{"formula": "TaVO5", "sg": "I4mm", "xc": "PET-OMat-S+D3(BJ) (machine-learned potential)", "mean atomic volume [Å³ per atom]": 17, "measured": "TaVO5 (Pnma): volume = 16.19 Å³/atom (diffraction)"}
{"formula": "NiCo2AgAl2", "sg": "P-4m2, tetragonal", "xc": "PBEsol", "calculated band-gap energy [eV]": 0.0}
{"formula": "AgPb3", "sg": "Pm-3m, cubic", "case": "cell parameters taken from AgSb3", "xc": "PBE+D3", "remark": "doubtful: the k-mesh, or the interpolation on it, may be too coarse", "N(E) within ~0.2 eV of EF [states/eV per atom]": 0.415, "average Fermi velocity [10⁵ m/s]": 8.351}
{"formula": "beta-GaSe", "xc": "PBE+D3(BJ)", "mean atomic volume [Å³ per atom]": 25, "measured": "volume = 24.13 Å³/atom (diffraction)"}
{"formula": "In6Se7", "sg": "P21/m, monoclinic", "xc": "LDA", "mean atomic volume [Å³ per atom]": 25, "measured": "In6Se7 (P21): volume = 25.55 Å³/atom (diffraction)"}
{"formula": "AlB3N3P", "sg": "Cm, monoclinic", "case": "(001)-plane biaxial strain: +3%", "xc": "HSE06@PBE", "calculated smallest valence-to-conduction band gap at the same k-point [eV]": 2.581}
{"formula": "Pb2Cd", "sg": "I4/mmm, tetragonal", "xc": "MACE-MPA-0 (machine-learned potential)", "mean atomic volume [Å³ per atom]": 29}
{"formula": "TiSi3O8", "sg": "Cmmm", "case": "-0.8% biaxial strain in the (100) plane", "xc": "r²SCANh", "calculated smallest valence-to-conduction band gap at the same k-point [eV]": 3.284}
{"formula": "Li2GeTeO6", "sg": "R3", "case": "-1% biaxial strain in the (11-20) plane", "xc": "PBE", "conduction-band effective mass [m_e]": 0.56}
{"formula": "ZrMoS4", "case": "sheet, +2% biaxial strain in its plane", "xc": "PBEsol", "N(E) within ~0.2 eV of EF [states/eV per atom]": 0.616, "strain-induced change in total energy [meV per atom]": 9.946, "average in-plane stress (tensile positive) [N/m]": 2.479}
{"formula": "SnSi5C6", "sg": "C2, monoclinic", "case": "(100)-plane biaxial strain: +2.4%", "xc": "PBEsol", "harmonic mean of the directional hole effective masses [m_e]": 0.506, "strain-induced change in total energy [meV per atom]": 19.27, "direction-averaged in-plane stress σip (positive for tension) [GPa]": 11.20}
{"formula": "AgCu2Al", "sg": "F-43m", "xc": "MACE-MPA-0 (machine-learned potential)", "minimum optical phonon frequency ω_min at the Γ point (imaginary modes negative) [cm^-1]": 118.4}